crystal & symmetry & system & functional & remark & result & expt. \\
\hline
cubic LaAlF$_{6}$ & Fm$\bar{3}$m & - & HSE & - & computed lowest direct bandgap 9.274 eV & - \\
monoclinic Ba$_{4}$Au$_{2}$AsP & P2/m & - & r²SCAN & - & ΔE$_{f}$ -1.07 eV per atom & - \\
Ba3Bi2 & P-3m1 & - & PET-OMat-S (machine-learned potential) & - & Tr(κ$_{L}$)/3 at 300 K 0.522 W/m-K; lattice thermal conductivity κ$_{⊥}$ (normal to c) at 300 K 0.510 W/m-K; c-axis lattice thermal conductivity at 300 K 0.547 W/m-K; direction-averaged lattice contribution to the thermal conductivity at 300 K with every element isotopically pure 0.522 W/m-K & - \\
rhombohedral BaSrNBr & R3m & - & PET-OMAD-S (machine-learned potential) & - & G$_{Hill}$ 23.08 GPa; VRH Young's modulus 58.51 GPa; C11 71.67 GPa; C12 28.52 GPa; C13 23.46 GPa; C33 83.76 GPa & - \\
LiScPb2O6 & R3 & - & BLYP & doubtful: it includes the strain energy of another functional's geometry & ΔE$_{f}$ -1.76 eV per atom & - \\
cubic PtSn & P2$_{1}$3 & - & HSE & - & ΔE$_{f}$ -0.44 eV per atom & PtSn (P63/mmc): formation enthalpy = -117 kJ/mol (give or take 0.022, at 298 K, by direct calorimetry) \\
monoclinic IrPtAg$_{2}$Cu$_{6}$ & Pm & - & GGA-PBEsol & - & average volume per atom 13.2 Å^3/atom & - \\
NaCd2GaSe4 & I-42m & - & r²SCAN & - & low-frequency dielectric constant 9.1 & - \\
tetragonal Cd$_{5}$S$_{3}$Te$_{2}$ & I$\bar{4}$m2 & - & revTPSS & - & computed lowest direct bandgap 0.659 eV & - \\
tetragonal TaNi$_{6}$Sn & P4/mmm & - & LDA & - & electronic density of states near the Fermi level (within about 0.2 eV) 0.570 states/eV per atom & - \\
triclinic Si$_{3}$GeS$_{6}$Se$_{2}$ & P1 & - & rVV10 & doubtful: it relaxed to a cell whose proportions differ from the given one's by over 8% & average volume per atom 25.8 Å^3/atom & - \\
L21 MnCo$_{2}$Al & - & +1.6% biaxial strain in (001), no Poisson relaxation & r²SCAN & - & average distance from each atom to its closest neighbor 2.478 Å; d$_{min}$(Al–first shell) 2.478 Å; longest Al–neighbour distance in the first coordination sphere 2.478 Å & - \\
tetragonal Zr$_{2}$PdAu & P4/mmm & - & GAM & - & ΔE$_{f}$ -0.32 eV per atom & - \\
orthorhombic Ti$_{3}$MoSi$_{2}$ & Cmmm & - & GGA-PBEsol & - & average volume per atom 14.6 Å^3/atom & - \\
rhombohedral InGaSe$_{2}$ & R3m & - & HSE06+D3(BJ) & - & average volume per atom 25.8 Å^3/atom & - \\
tetragonal ZnHg$_{4}$Se$_{5}$ & I$\bar{4}$ & - & MACE-MPA-0 (machine-learned potential) & - & G$_{Hill}$ 14.10 GPa; VRH Young's modulus 38.03 GPa; C11 56.82 GPa; C12 31.54 GPa; C13 37.34 GPa; C33 51.94 GPa & - \\
cubic IrGaGe & F$\bar{4}$3m & - & r²SCAN & - & lowest optical-branch frequency at the BZ center (negative for an imaginary mode) 159.6 1/cm & - \\
cubic MnGa & Pm$\bar{3}$m & - & LDA & - & average volume per atom 11.9 Å^3/atom & - \\
rhombohedral Ba$_{2}$LaTaO$_{6}$ & R$\bar{3}$ & -1% isotropic strain within the (0001) plane & PET-OMat-S (machine-learned potential) & - & E(ε) − E(0) 2.099 meV per atom; mean biaxial stress (tension positive) -2.004 GPa & - \\
Ba2La2O2S3 & C2/m & - & GGA-PBEsol & doubtful: it relaxed to a cell whose proportions differ from the given one's by over 8%; without LO-TO splitting & top zone-centre optical mode 521 1/cm & - \\
tetragonal K$_{2}$CdSnS$_{4}$ & I$\bar{4}$2m & - & PET-MAD-S 1.6 (machine-learned potential) & - & lowest optical-branch frequency at the BZ center (negative for an imaginary mode) 67.15 1/cm & - \\
tetragonal Hf$_{4}$AlP & I422 & - & WC & - & average volume per atom 18.5 Å^3/atom & - \\
tetragonal NiCoS$_{2}$ & P$\bar{4}$m2 & - & LDA & not the ground state & net magnetization 0.16 Bohr magnetons per atom & - \\
rock salt CdSe & - & +2% isotropic strain within the (001) plane & HSE12 & doubtful & computed bandgap energy 0.71 eV & unstrained CdSe (phase not stated): band gap = 1.73 eV (bulk (large) crystals) \\